First-principles data

Q: What does SCAN give for Hf2TaZr3GaBi2 in Amm2?
A: The volume is 21.4 Å³ per atom.

Q: What does r2SCAN give for Ca6HfS8 in Fm-3m?
A: The volume is 24.1 Å³ per atom.

Q: What does MACE-MPA-0+D3(BJ) (machine-learned potential) give for Sb2Te2O7 in C2/m?
A: The volume is 15.5 Å³ per atom.

Task: estimate the r2SCAN+D3(BJ) result for TaW2S4Se2 in Cm.
Answer: volume 19.2 Å³ per atom

Q: What does rev-vdW-DF2 give for Ba2Ca3Ag2 in C2/m (remark: doubtful: it relaxed to a cell whose proportions differ from the given one's by over 8%)?
A: The volume is 37.9 Å³ per atom.

Q: What does r2SCAN give for NbV2W9 in Immm?
A: The volume is 15.6 Å³ per atom.

Task: estimate the PBEsol result for TiSiSb in P4/nmm.
Answer: volume 17.5 Å³ per atom

Task: estimate the PBEsol result for VCr3Rh20 in Fmm2.
Answer: volume 13.2 Å³ per atom

Task: estimate the r2SCAN result for ZrMo3C2N2 in C2/m.
Answer: volume 10.9 Å³ per atom

Task: estimate the PBEsol result for YPt2In in P21/m.
Answer: volume 19.7 Å³ per atom

Q: What does PET-MAD-S 1.6 (machine-learned potential) give for Nb4W3 in Fmmm?
A: The volume is 17.2 Å³ per atom.

Q: What does PET-OMat-S (machine-learned potential) give for Ca8ZnCd3Si4 in Pm-3m?
A: The volume is 25.1 Å³ per atom.

Q: What does r2SCAN give for GaAl3BAs5 in R3m?
A: The volume is 21.1 Å³ per atom.

Task: estimate the PET-OMat-S (machine-learned potential) result for TiCo3 in I4/mmm.
Answer: volume 11.6 Å³ per atom
Experiment gives TiCo3 (Pm-3m) a volume of 11.38 Å³/atom (diffraction).

Task: estimate the SevenNet-l3i5 (machine-learned potential) result for Cd4SSeTe2 in Amm2.
Answer: volume 32.0 Å³ per atom

Q: What does HSE06 give for Ra2SH2 in I4/mmm?
A: The volume is 24.9 Å³ per atom.

Q: What does mBEEF give for PdPtCuAl in Fmmm?
A: The volume is 13.4 Å³ per atom.

Q: What does PET-MAD-S 1.6 (machine-learned potential) give for Y3Rh2In in P4/mmm?
A: The volume is 22.2 Å³ per atom.

Task: estimate the r2SCAN+D3(BJ) result for SnPt2STe5 in Cm.
Answer: volume 26.1 Å³ per atom

Task: estimate the PBEsol result for MgAu5Al2 in Cmmm (remark: doubtful: it relaxed to a cell whose proportions differ from the given one's by over 8%).
Answer: volume 16.6 Å³ per atom

Task: estimate the EAM (force field) result for Ta8AgAu3 in P1 (remark: doubtful: it relaxed to a cell whose proportions differ from the given one's by over 8%).
Answer: volume 18.3 Å³ per atom

Q: What does r2SCAN give for HfZr2Fe6Al3 in Immm (remark: doubtful: the cells may be in different spin or electronic states, so their differences needn't come from the stated change)?
A: The volume is 14.8 Å³ per atom.

Task: estimate the PET-OMat-S (machine-learned potential) result for Mg2SeS in P-4m2.
Answer: volume 25.0 Å³ per atom

Task: estimate the HSE06 result for LaAgMoWO8 in I-4.
Answer: volume 14.2 Å³ per atom